Formula; Space group; Case; Method; Result; observed
VWC2; Pmm2; -3% biaxial strain in the (001) plane; r²SCAN; "density of states within about 0.2 eV of the Fermi level 0.631 states/eV per atom; mean Fermi velocity 3.228 10⁵ m/s; energy relative to the unstrained cell 44.83 meV/atom; mean in-plane stress, positive in tension -25.33 GPa"; -
LuScNiO4; I4mm; -; LAK; "density of states within about 0.2 eV of the Fermi level 0.087 states/eV per atom; spin polarisation near the Fermi level 6.59 %; largest spin moment on one atom 1.598 μB"; -
hexagonal TiO2; P6_222; ε_biax = +2% in the (10-10) plane; PBE; "lattice constant c 6.451 Å; density 2.164 g/cm³; mean distance to the nearest neighbour 1.827 Å; shortest distance from O to its first shell of neighbours 1.824 Å; longest distance from O to its first shell of neighbours 1.835 Å; strain normal to the (10-10) plane -2.607 %"; unstrained TiO2 (rutile, P42/mnm): density = 4.26 g/cm³ (specific gravity)
Pb3ZrTi2O9; P4mm; +3% biaxial strain in the (001) plane; HSE06; theoretical smallest direct gap 3.021 eV; -
ScTaReZn; F-43m; -; PBE; "density of states within about 0.2 eV of the Fermi level 0.633 states/eV per atom; mean Fermi velocity 3.350 10⁵ m/s"; -
tetragonal CsRb; P4/mmm; ε_biax = +3% in the (100) plane; PW91; theoretical band gap 0.0 eV; -
Pd5InAs; P4/mmm; -; PBEsol; "lattice constant a 3.990 Å; lattice constant c 6.971 Å; density 10.80 g/cm³; mean distance to the nearest neighbour 2.582 Å; shortest distance from Pd to its first shell of neighbours 2.486 Å; longest distance from Pd to its first shell of neighbours 2.827 Å"; a = 3.966, c = 6.931 Å (tetragonal)
orthorhombic Ba3Ti2SnO9; Cmmm; at 5 GPa; CHGNet 0.3.0+D3(BJ) (machine-learned potential); volume 13 Å³ per atom; -
orthorhombic ZnNiB; Pmn2_1; -; SevenNet-l3i5 (machine-learned potential); volume 11 Å³ per atom; -
4H-SiC; P6_3mc; ε_biax = -0.5% in the (10-10) plane; Tersoff (force field); volume 10 Å³ per atom; unstrained SiC (R3m): volume = 10.35 Å³/atom (diffraction)
trigonal Cd2SSe; P3m1; +1.5% strain applied along the [0001] axis; PET-OMAD-S (machine-learned potential); "energy relative to the unstrained cell 1.097 meV/atom; uniaxial stress, positive in tension 0.915 GPa"; -
trigonal Sn7Si5; P3m1; +2.4% strain applied along the [11-20] axis; GFN1-xTB (tight binding); "energy relative to the unstrained cell 1.849 meV/atom; uniaxial stress, positive in tension 0.989 GPa"; -